Simulation summary

GGA-PBEsol run on B2S3 (Cmc21) finished: atomic volume = 13.9 Å³ per atom [experiment: B2S3 (P21/c): volume 20.04 Å³/atom (diffraction)]
r2SCAN meta-GGA run on Au2Hf (P6/mmm), constrained to the HfCu2 lattice finished: mean nearest-neighbour distance = 2.569 angstrom, mean Au-site bond distance (CN = 3) = 2.439 angstrom
HSE06 hybrid DFT run on CrTiC2 (R3m) finished: atomic volume = 9.0 Å³ per atom
GGA-PBEsol run on ordered In1.5Ga0.5BAs3 (P3m1) finished: ΔEf = 0.12 eV per atom
HSE06 hybrid DFT run on W2ZrC (P63/mmc) finished: atomic volume = 14.8 Å³ per atom
LAK run on IrKF6 (R-3m) finished: maximum local spin moment = 1.399 Bohr magnetons
GGA-PBEsol run on CoZnTi4N2 (Amm2), under biaxial strain of +2.4% in the (010) plane finished: atomic volume = 12.2 Å³ per atom
PET-MAD-S 1.6 (machine-learned potential) run on MoV4C4 (I4/m) (remark: without LO-TO splitting) finished: highest-frequency Γ mode without LO–TO splitting = 694 cm-1